First-principles data

Calculations on GeZrO3 (space group Amm2) with SevenNet-l3i5 (machine-learned potential) (remark: without LO-TO splitting) yield a highest Γ-point phonon frequency of 578 cm⁻¹.
With DFT (PBE), we obtain for the Co-Ag-Cu compound CoAgCu3 (space group Imm2) (uniaxial [010] strain of -1.5%) a net magnetization of 0.33 μ_B/atom.
Calculations on Pb2Sn4S3Se3 (space group P2/m) (+1.6% biaxial (001) strain at constant perpendicular cell length) with DFT (PBEsol) yield a theoretical bandgap of 0.00 eV.
When Bi2Se3 (R-3m) is measured, the band gap is 0.27 eV (tetradymite, 298 K). Calculations on bismuth triselenide (space group R-3m) with HSEsol yield a theoretical bandgap of 0.00 eV.
Calculations on CdGe2ZnSe4 (space group P4mm) (at 3 GPa) with TPSS yield a DOS near EF (about ±0.4 eV) of 0.305 states/eV per atom.
Calculations on TiSi2O6 (space group C222) with MACE-MPA-0 (machine-learned potential) yield a mean atomic volume of 15.9 Å³ per atom.
With DFT (PBE), we obtain for MgPbSSe (space group R3m) (-2.4% (11-20) biaxial strain) a harmonic average of the effective mass of holes over crystal directions of 0.283 m0, an energy relative to the unstrained structure of 9.212 meV per atom and an average in-plane stress (tensile positive) of -2.626 GPa.
Calculations on the Fe-Pt-Ni compound Fe3PtNi8 (space group Pmmm) (+1.5% (100) biaxial strain) with PET-OMat-S (machine-learned potential) yield a mean atomic volume of 11.6 Å³ per atom.
Calculations on the lead hafnium tin oxide Pb2HfSnO6 (space group P4/mmm) with DFT (PBE) yield a harmonic average of the effective mass of holes over crystal directions of 1.733 m0.
As measured, Si0.5Ge0.5 (diamond-type random alloy, Fd-3m) has a highest zone-centre phonon of 490 cm⁻¹ (film, 300 K, Raman scattering). With DFT (r2SCAN), we obtain for ordered Si0.5Ge0.5 (space group Ama2) (uniaxial [100] strain of -0.8%) (remark: without LO-TO splitting) a highest Γ-point phonon frequency of 482 cm⁻¹.
With HSE06@PBE, we obtain for In4TeSeS2 (space group P3m1) (P3m1 order with 25% unlike pairs) a theoretical bandgap of 0.71 eV.
As measured, AlP (F-43m) has a Knoop hardness of 500 kgf/mm² (zincblende) and a Debye temperature of 687 K (300 K). Calculations on zinc-blende aluminium phosphide (space group F-43m) with PBEsol+D3 yield a Voigt-Reuss-Hill Poisson ratio ν_VRH of 0.280, an estimated Vickers hardness (empirical correlation) of 6.812 GPa, a longitudinal sound velocity vl (polycrystalline) of 7.899 km s⁻¹, a transverse wave speed cT in a polycrystalline solid of 4.367 km s⁻¹ and a Debye temperature (elastic) of 530.7 K.